Crystal, Space group, Case, Functional, Remark, Theoretical band-gap energy [eV], expt.
PtF4, I41md, -, LDA, -, 1.48, -
In₂AlN₂P, Imm2, -, HSE, -, 0.77, -
LaSnO (lanthanum tin oxide), -, "slab cut parallel to the (100) plane, ~10 Å thick, indexed on the ordered crystal's axes, outermost La replaced by Gd", HSE, -, 0.00, -
HfNiGe, Pnma, "(100) surface, 9.7 Å film", HSE, -, 0.00, -
Ti-In-Ga compound Ti₅In₄Ga, P4/mmm, -, HSE, -, 0.00, -
MgZrZn2, P4/mmm, "(110) surface, 8.7 Å film", HSE, -, 0.00, -
KLiMnCl₆ (potassium lithium manganese chloride), P312, "(112̄0) surface plane, thickness t = 9.3 Å", HSE, doubtful: the cell's symmetry or starting geometry may have kept it from a lower structure, 0.62, -
tin dioxide, Pnma, "(001) surface plane, thickness t = 5.6 Å", HSE, -, 2.94, "bulk SnO2 (P42/mnm): band gap 3.6 eV (300 K, optical)"
Cs₂PbZn₂S₄ (cesium lead zinc sulfide), C2/m, "(010) surface plane, thickness t = 4.0 Å", HSE, -, 3.01, -
C₂N₂H₅Cl, Cmc2₁, "atomically thin sheet, 3 layers thick", HSE06+D3, -, 4.88, -
PtGeTe, Pca2₁, -, LDA, doubtful: the gap is so narrow that the bands may be crossed or inverted, 0.02, -
Sc4PdIn3, P4/mmm, -, r²SCAN, -, 0.00, -
CrIr2Pd, R-3m, "(11-20) surface, 6.7 Å film", HSE, -, 0.00, -
scheelite-type zirconium germanate, -, "(101) surface plane, thickness t = 4.4 Å", HSE, -, 5.02, -
CaPbMo₂O₈ (calcium lead molybdenum oxide), I4̄, -, MS2, -, 2.80, -
Y-Sc-Au-Ga compound YScAu₂Ga₂, P3̄m1, "(112̄0) surface plane, thickness t = 6.6 Å", GGA-PBEsol, -, 0.00, -